DFT results

Li₄NCl [R3̄m], (101̄0) plane strained biaxially by -1.5%; PBEsol; E_strained − E_unstrained: 2.041 meV per atom; average in-plane normal stress (+ tensile, − compressive): -1.474 GPa
MgSiB₄ [Cmmm]; MACE-MPA-0 (machine-learned potential); vt (polycrystal): 4.966 km/s; Debye temperature from elastic wave velocities: 796.4 K
K₃SF [Pm3̄m]; GW (G0W0 from r²SCAN); E_onset (α = 10 μm⁻¹): 5.210 eV; reflectance at 589 nm: 6.842 %; index of refraction at 589 nm: 1.708; extinction coefficient at 589 nm: 0.000; index of refraction at 193 nm: 2.228; extinction coefficient at 193 nm: 0.619
KYbBr₃ [Pm3̄m], (111) plane strained biaxially by -0.75%; r²SCAN; me*: 0.38 m0
MgHgZnCdS₄ [Cm]; r²SCAN; calculated minimum direct band gap: 1.454 eV
Mn₂Fe₃Co₂Ni₃ [P4/mmm]; PET-OMat-S (machine-learned potential); elastic constant C44: 136.6 GPa; isotropic Poisson ratio (VRH): 0.185; vL (polycrystal): 5.348 km/s; vt (polycrystal): 3.324 km/s; Debye temperature from elastic wave velocities: 491.2 K
MgGaBSe2STe [P1]; PET-MAD-S 1.6 (machine-learned potential); average volume per atom: 24.1 Å3/atom
BaAg₂ [Cmmm]; HSE06; DOS within ~0.4 eV of EF: 0.387 states/eV per atom; G_Hill: 14.20 GPa; VRH-averaged elastic modulus E: 36.88 GPa; maximum zone-centre vibrational frequency of the computational cell: 121.8 cm⁻¹; isotropic Poisson ratio (VRH): 0.299; vL (polycrystal): 2.794 km/s
Fe₃Co₃Ni₂ [Immm]; r²SCAN; bulk modulus B0: 202 GPa
MgHg2Zn3Te6 [P3m1]; HSEsol; calculated band gap: 1.03 eV
LiNbIrGa [F4̄3m]; HSE06; average volume per atom: 14.2 Å3/atom
PbCd3S4 [Pm], +0.75% biaxial strain in the (001) plane; LC-ωPBE; calculated minimum direct band gap: 7.168 eV
C₄Te₆ [P2₁/c]; rVV10 (remark: doubtful); mean nearest-neighbor separation: 1.936 Å; d_min(Te–first shell): 2.069 Å; first-shell Te bond distance (max.): 2.146 Å
Fe₂CoPtNi₂ [P4mm]; PBEsol; DOS within ~0.2 eV of EF: 0.966 states/eV per atom; spin polarization near the Fermi level: -60.39 %; maximum spin magnetic moment on a single atom: 2.669 μ_B; MCA energy (positive for easy-axis anisotropy): 0.339 meV per atom; MAE per unit volume (positive for easy-axis anisotropy): 4.681 MJ/m³; atomic orbital magnetic moment (most magnetic element): 0.058 μ_B
C₆H₈Cl₆Cu₂N₄ [P1̄]; r²SCAN+D3(BJ) (remark: not the ground state); total magnetic moment per atom: 0.08 Bohr magnetons per atom
Ni₆In₂BiSb [P6̄m2]; MACE-MPA-0 (machine-learned potential); G_Hill: 42.61 GPa; VRH-averaged elastic modulus E: 112.9 GPa; elastic constant C11: 167.4 GPa; elastic constant C12: 108.3 GPa; elastic constant C13: 50.54 GPa; elastic constant C33: 212.9 GPa
SrAuIn [Pnma], +1.5% biaxial strain in the (001) plane; WC; calculated band gap: 0.00 eV
NO₂ [P1̄], under 4.5 GPa pressure; PET-OMat-S+D3(BJ) (machine-learned potential); bulk modulus B0: 36 GPa [experimental value: NO2 (ionic nitrosonium nitrate, orthorhombic, Pna21): bulk modulus 45.2 GPa (298 K, Birch-Murnaghan fit, extrapolated to zero pressure, X-ray diffraction compression)]
CaCrRh₂ [P4/mmm], under 12 GPa pressure; WC; total magnetic moment per atom: 0.46 Bohr magnetons per atom
Eu3Si6N4O9 [P3]; PBE+U; a: 7.167 Å; cell length c: 6.692 Å
CuFeO₂ [P6₃/mmc], ↑↓↑↓ spin order; AM05+U (remark: doubtful: it relaxed to a cell whose proportions differ from the given one's by over 8%); maximum spin magnetic moment on a single atom: 4.361 μ_B; total energy with respect to the ferromagnetically initialised state: -5.934 meV per Fe atom [experimental value: CuFeO2 (R-3m): ordered moment 4.4 μB (for Fe, by neutron diffraction)]
CsInBiH [P3m1], (0001) plane strained biaxially by +2%; MS-PBEl; reflectance at 589 nm: 36.47 %; index of refraction at 589 nm: 3.475; extinction coefficient at 589 nm: 1.362; index of refraction at 193 nm: 0.617; extinction coefficient at 193 nm: 1.367
ilmenite-type ZnSnO3 [R-3], +1% uniaxial strain along [0001]; PBEsol; me*: 0.19 m0
Mg₂ZnAl [P4mm]; PBEsol; bulk modulus B0: 52 GPa